First-principles data

SiSn (F-43m) / PET-OMat-S (machine-learned potential) / longitudinal acoustic velocity (polycrystalline average) 4.803 km s⁻¹ / aggregate shear-wave velocity V$_{S}$ 2.881 km s⁻¹ / Debye temperature from elastic constants 312.5 K
Sn$_{2}$SiGe$_{3}$N$_{8}$ (Pm) / PET-MAD-S 1.6 (machine-learned potential) / longitudinal acoustic velocity (polycrystalline average) 6.293 km s⁻¹ / aggregate shear-wave velocity V$_{S}$ 3.410 km s⁻¹ / Debye temperature from elastic constants 479.6 K
Ca3CO (Pm-3m) / LDA / longitudinal acoustic velocity (polycrystalline average) 7.408 km s⁻¹ / aggregate shear-wave velocity V$_{S}$ 4.510 km s⁻¹ / Debye temperature from elastic constants 573.7 K
cadmium oxide (CdO) (Fm$\bar{3}$m) / PBE (remark: doubtful) / longitudinal acoustic velocity (polycrystalline average) 4.851 km s⁻¹ / aggregate shear-wave velocity V$_{S}$ 2.353 km s⁻¹ / Debye temperature from elastic constants 329.1 K [measured: Debye temperature 255 K (NaCl structure, diffraction, neutral-atom scattering factors, X-ray Debye-Waller factors)]
SnGe2N4 (I-42d) / PBEsol / longitudinal acoustic velocity (polycrystalline average) 6.172 km s⁻¹ / aggregate shear-wave velocity V$_{S}$ 3.393 km s⁻¹ / Debye temperature from elastic constants 486.8 K
Li4AlGa3C4 (P-43m) / PBEsol / longitudinal acoustic velocity (polycrystalline average) 8.325 km s⁻¹ / aggregate shear-wave velocity V$_{S}$ 5.439 km s⁻¹ / Debye temperature from elastic constants 825.2 K
Al$_{2}$Ga$_{2}$InAs$_{5}$ (Imm2) / LDA / longitudinal acoustic velocity (polycrystalline average) 5.040 km s⁻¹ / aggregate shear-wave velocity V$_{S}$ 2.833 km s⁻¹ / Debye temperature from elastic constants 328.8 K
gallium antimonide (GaSb) / PBEsol+D3 / longitudinal acoustic velocity (polycrystalline average) 4.124 km s⁻¹ / aggregate shear-wave velocity V$_{S}$ 2.385 km s⁻¹ / Debye temperature from elastic constants 258.0 K [measured: longitudinal speed of sound 4.3 km/s, transverse speed of sound 2.52 km/s, Debye temperature 266 K (referred to 0 K)]
vacancy-ordered double perovskite cesium tin(IV) chloride (Fm$\bar{3}$m) / PBE / longitudinal acoustic velocity (polycrystalline average) 2.107 km s⁻¹ / aggregate shear-wave velocity V$_{S}$ 1.166 km s⁻¹ / Debye temperature from elastic constants 118.8 K
Ga$_{2}$InAl$_{3}$P$_{2}$Sb$_{4}$ (C2) / PBEsol / longitudinal acoustic velocity (polycrystalline average) 4.712 km s⁻¹ / aggregate shear-wave velocity V$_{S}$ 2.637 km s⁻¹ / Debye temperature from elastic constants 292.9 K
GaAl$_{2}$In$_{5}$P$_{3}$Sb$_{5}$ (Pm) / SevenNet-l3i5 (machine-learned potential) / longitudinal acoustic velocity (polycrystalline average) 3.879 km s⁻¹ / aggregate shear-wave velocity V$_{S}$ 2.030 km s⁻¹ / Debye temperature from elastic constants 217.3 K
gallium phosphide (GaP) / PET-OMAD-S (machine-learned potential) / longitudinal acoustic velocity (polycrystalline average) 5.764 km s⁻¹ / aggregate shear-wave velocity V$_{S}$ 3.286 km s⁻¹ / Debye temperature from elastic constants 399.9 K [measured: longitudinal speed of sound 6.32 km/s (298 K), transverse speed of sound 3.75 km/s, Debye temperature 446 K (sphalerite)]
rock-salt AgBr (Fm-3m) / PET-OMAD-S (machine-learned potential) / longitudinal acoustic velocity (polycrystalline average) 3.044 km s⁻¹ / aggregate shear-wave velocity V$_{S}$ 1.172 km s⁻¹ / Debye temperature from elastic constants 139.4 K [measured: longitudinal speed of sound 3.06 km/s (low temperature, LA phonon velocity near zone centre), Debye temperature 140 K (calorimetric)]
ZnMgCd$_{2}$S$_{2}$Se$_{2}$ (Fmm2) / PBE / longitudinal acoustic velocity (polycrystalline average) 4.225 km s⁻¹ / aggregate shear-wave velocity V$_{S}$ 2.083 km s⁻¹ / Debye temperature from elastic constants 236.5 K
MgCd2Zn3O6 (R3) / PBEsol / longitudinal acoustic velocity (polycrystalline average) 5.283 km s⁻¹ / aggregate shear-wave velocity V$_{S}$ 2.305 km s⁻¹ / Debye temperature from elastic constants 328.7 K
ZnTl$_{2}$ICl$_{3}$ (P2$_{1}$) / AM05 / longitudinal acoustic velocity (polycrystalline average) 1.907 km s⁻¹ / aggregate shear-wave velocity V$_{S}$ 0.844 km s⁻¹ / Debye temperature from elastic constants 90.01 K
cubic barium stannate (Pm$\bar{3}$m) / WC / longitudinal acoustic velocity (polycrystalline average) 6.267 km s⁻¹ / aggregate shear-wave velocity V$_{S}$ 3.754 km s⁻¹ / Debye temperature from elastic constants 508.8 K [measured: longitudinal speed of sound 6373 m/s (cubic, ceramic, about 95% dense, ultrasonic pulse-echo), transverse speed of sound 3333 m/s (cubic, single crystal, 298 K, flux-grown), Debye temperature 497 K (cubic, single crystal, calorimetric)]
ordered SiTe$_{1.5}$S$_{0.5}$ (C2) / PBE / longitudinal acoustic velocity (polycrystalline average) 2.740 km s⁻¹ / aggregate shear-wave velocity V$_{S}$ 1.658 km s⁻¹ / Debye temperature from elastic constants 171.3 K
Hg$_{3}$Cd$_{2}$MgS$_{6}$ (Cm) / PBEsol / longitudinal acoustic velocity (polycrystalline average) 3.743 km s⁻¹ / aggregate shear-wave velocity V$_{S}$ 1.682 km s⁻¹ / Debye temperature from elastic constants 194.1 K
SnSe2 (Fd-3m) / SevenNet-l3i5 (machine-learned potential) / longitudinal acoustic velocity (polycrystalline average) 2.907 km s⁻¹ / aggregate shear-wave velocity V$_{S}$ 1.566 km s⁻¹ / Debye temperature from elastic constants 170.4 K [measured: SnSe2 (1T, CdI2-type, P-3m1): Debye temperature 180 K (powder, calorimetric, low-temperature heat capacity)]
palladium (Pd) / r2SCAN / longitudinal acoustic velocity (polycrystalline average) 4.486 km s⁻¹ / aggregate shear-wave velocity V$_{S}$ 1.793 km s⁻¹ / Debye temperature from elastic constants 245.3 K [measured: longitudinal speed of sound 4540 m/s (fcc, 293 K), transverse speed of sound 1900 m/s (fcc), Debye temperature 274 K (compiled low-temperature limit)]
rock-salt BaS (Fm-3m) / PBE / longitudinal acoustic velocity (polycrystalline average) 4.194 km s⁻¹ / aggregate shear-wave velocity V$_{S}$ 2.403 km s⁻¹ / Debye temperature from elastic constants 247.3 K
SnGe3Si8 (P1) / PET-OMat-S (machine-learned potential) / longitudinal acoustic velocity (polycrystalline average) 6.351 km s⁻¹ / aggregate shear-wave velocity V$_{S}$ 3.797 km s⁻¹ / Debye temperature from elastic constants 444.9 K
Ca3AsBr3 (Pm-3m) / PBEsol / longitudinal acoustic velocity (polycrystalline average) 4.433 km s⁻¹ / aggregate shear-wave velocity V$_{S}$ 2.612 km s⁻¹ / Debye temperature from elastic constants 281.5 K